First-principles data

Formula  Symmetry  Method  Result  measured
tetragonal RbKMg2P2  P4mm  r²SCAN  calculated smallest direct gap 2.196 eV  -
rhombohedral SrSe  R3m  TM  volume 30.6 Å³ per atom  SrSe (Fm-3m): volume = 30.23 Å³/atom (diffraction)